{"compound": "Li3CoF6", "space_group": "R-3, no. 148", "method": "DFT-PBE", "magnetic moment [μ_B/atom]": 0.20}
{"compound": "PbVH8", "space_group": "Amm2, no. 38", "method": "DFT-r2SCAN", "remark": "not the ground state", "density of states within about 0.2 eV of the Fermi energy [states/eV per atom]": 0.220, "spin polarization near the Fermi level [%]": 51.02, "maximum spin magnetic moment on a single atom [μ_B]": 2.490}
{"compound": "HfZrTiSe6", "system": "2D slab, biaxially strained in plane by +2.4%", "method": "DFT-PBE", "energy difference ΔE with respect to the unstrained lattice [meV atom⁻¹]": 9.544, "average in-plane stress (tensile positive) [N/m]": 1.701}
{"compound": "Al4As3Sb", "space_group": "Cm, no. 8", "method": "PET-OMAD-S (machine-learned potential)", "remark": "without LO-TO splitting", "highest phonon wavenumber at q = 0 (without LO–TO splitting) [cm-1]": 356}
{"compound": "cubic CsPbBr3", "space_group": "Pm-3m", "method": "DFT-PBEsol", "mean atomic volume [A^3/atom]": 40.4, "experiment": "volume 40.45 Å³/atom (diffraction)"}
{"compound": "Al2BiSe4", "space_group": "P4/nnc, no. 126", "system": "keeping the Ga2BiSe4 lattice", "method": "HSEsol", "calculated band gap [eV]": 2.96}
{"compound": "TeS2", "space_group": "P43212, no. 96", "method": "DFT-PBEsol", "calculated band gap [eV]": 0.91}
{"compound": "GeSn8C", "space_group": "Imm2", "method": "DFT-PBE", "density of states within about 0.2 eV of the Fermi energy [states/eV per atom]": 0.208}